{"compound": "Ge₁₀Ir₄Y₅", "space_group": "P4/mbm", "method": "DFT (r2SCAN)", "shear modulus G [GPa]": 59, "elastic modulus (E) [GPa]": 153}
{"compound": "Al₃FeO₈Zn₂", "space_group": "R3̄m", "method": "r²SCAN+U", "K0 [GPa]": 204}
{"compound": "Na3AgMo2O8", "space_group": "R-3m", "system": "(11-20) surface", "method": "DFT (r2SCAN)", "surface energy σ [J m-2]": 0.54}
{"compound": "BiO₂Th₂", "space_group": "I4/mmm", "system": "(102) slab", "method": "DFT (r2SCAN)", "surface energy σ [J m-2]": 1.04}
{"compound": "K₄O₁₂Si₅", "space_group": "I4̄", "method": "DFT (r2SCAN)", "calculated electronic band gap [eV]": 4.82}
{"compound": "Cs₃Mo₂O₂₄S₆V", "space_group": "C2/m", "method": "r²SCAN+U", "volume per atom [Å3/atom]": 15.9}
{"compound": "perovskite O₃SmTi", "method": "DFT (r2SCAN)", "formation enthalpy [eV/atom]": -3.50}
{"compound": "Co₃RuSn₆Te₆", "space_group": "R3̄", "method": "DFT (r2SCAN)", "K0 [GPa]": 80}
{"compound": "As₂CsOs₁₂Si₁₀", "space_group": "P4/mmm", "method": "DFT (r2SCAN)", "area-averaged γ of the equilibrium crystal shape (ECS) [J m-2]": 0.68, "percentage area of the main crystallographic form in the equilibrium habit [%]": 74, "Wulff shape flatness": 5.66, "elongation of the equilibrium crystal shape": 1, "degree of sphericity of the equilibrium crystal habit": 0.58, "E_form (5 nm NP) [eV/atom]": -0.163}
{"compound": "BiCuO2", "space_group": "P21/m", "system": "(001) surface", "method": "r²SCAN+U+rVV10", "surface energy σ [J m-2]": 0.33}
{"compound": "Ca2Hg5In", "space_group": "Pmmn", "system": "(001) surface", "method": "DFT (r2SCAN)", "r2SCAN-calculated energy of nondissociative adsorption of CO₂ [eV]": -0.60}
{"compound": "pyrochlore scandium pyrogermanate", "method": "DFT (r2SCAN)", "ρ [g/cc]": 5.20, "energy relative to the most stable decomposition products [meV per atom]": -8, "cohesive energy Ec [eV/atom]": 6.02}
{"compound": "NaSi13C12H9", "space_group": "P1", "method": "evGW0 from r²SCAN", "smallest direct gap from eigenvalue self-consistent GW0 [eV]": 4.60}
{"compound": "ordered AcAs₀.₅P₀.₅", "space_group": "R3̄m", "method": "r²SCAN+rVV10", "formation enthalpy [eV/atom]": -1.76}
{"compound": "Cs₂CuI₅Pd", "space_group": "P4/mmm", "method": "DFT (r2SCAN)", "net magnetization [μB per atom]": 0.00}
{"compound": "AlGeLaO₆Sr", "space_group": "F4̄3m", "method": "hybrid DFT (HSE06)", "net magnetization [μB per atom]": 0.00}
{"compound": "BaCdO₂", "space_group": "P4̄m2", "method": "r²SCAN+U", "calculated electronic band gap [eV]": 0.21}
{"compound": "lithium cobalt silicate", "space_group": "Pmn2₁", "system": "start: r²SCAN", "method": "DFT (r²SCAN)", "r²SCAN bandgap before the G₀W₀ correction [eV]": 2.18}
{"compound": "Ba₈Hf₃O₂₄Sb₄", "space_group": "Cmmm", "system": "ion: Cu, by: interstitial, directions: 1", "method": "a search for hops corrected in HSE06 (with a learned potential, which alone relaxed some or all structures)", "copper interstitial migration energy along the most favorable pathway (HSE06) [eV]": 3.27}
{"compound": "CaCu₃O₁₂Pt₄", "space_group": "Im3̄", "method": "DFT (r2SCAN)", "remark": "the crystal is unstable", "ΔE for O₂ release [eV per molecule]": -0.60}
{"compound": "K₂SSe₃ZnZr", "space_group": "Cm", "method": "DFT (r2SCAN)", "shear modulus G [GPa]": 20, "elastic modulus (E) [GPa]": 52}
{"compound": "potassium bismuth sulfide", "space_group": "C2/c", "method": "DFT (PBEsol)", "shear modulus G [GPa]": 12, "elastic modulus (E) [GPa]": 29}
{"compound": "ReB2", "space_group": "R-3m", "method": "DFT (r2SCAN)", "shear modulus G [GPa]": 291, "elastic modulus (E) [GPa]": 681, "measured": "ReB2 (P63/mmc): Young's modulus 712 GPa (polycrystal, nanoindentation); ReB2 (hexagonal ReB2 type, P63/mmc): shear modulus 273 GPa (295 K, resonant ultrasound spectroscopy)"}
{"compound": "BNi₃O₅", "space_group": "Pbam", "method": "r²SCAN+U", "volume per atom [Å3/atom]": 9.1}
{"compound": "Co₅Pt₄", "space_group": "P4/mmm", "method": "DFT (r2SCAN)", "formation enthalpy [eV/atom]": -0.12}
{"compound": "Tl2WO4", "space_group": "P-3m1", "method": "hybrid DFT (HSE06)", "calculated electronic band gap [eV]": 4.19}
{"compound": "Sc10Nb6C15", "space_group": "Im-3m", "method": "DFT (r2SCAN)", "ρ [g/cc]": 5.16, "energy relative to the most stable decomposition products [meV per atom]": 50, "cohesive energy Ec [eV/atom]": 6.90, "electronic density of states at the Fermi level N(EF) [per eV per atom]": 0.26}
{"compound": "C₃HfNbTa", "space_group": "P3m1", "system": "Cu at infinite dilution", "method": "DFT (r2SCAN)", "solution enthalpy ΔH_sol of copper [eV]": 2.90, "enthalpy of solution of Cu at saturation [eV]": 2.90, "V(cell with one Cu solute) − V(pristine cell) [Å³]": 8.7, "enthalpy of solution at saturation relative to that from the pure element [eV]": 0.00}
{"compound": "Bi4GeS7", "space_group": "P-3m1", "method": "HSE06+D3", "net magnetization [μB per atom]": 0.00}
{"compound": "CaAlSbTe", "space_group": "P63mc", "method": "r²SCAN+rVV10", "ρ [g/cc]": 4.25, "energy relative to the most stable decomposition products [meV per atom]": 186, "cohesive energy Ec [eV/atom]": 3.71}
{"compound": "ordered Ta₀.₅Nb₀.₅B", "space_group": "Amm2", "method": "DFT (PBEsol)", "shear modulus G [GPa]": 220, "elastic modulus (E) [GPa]": 527}
{"compound": "Al₃BO₆", "space_group": "P2₁/m", "method": "hybrid DFT (HSE06)", "calculated electronic band gap [eV]": 6.57}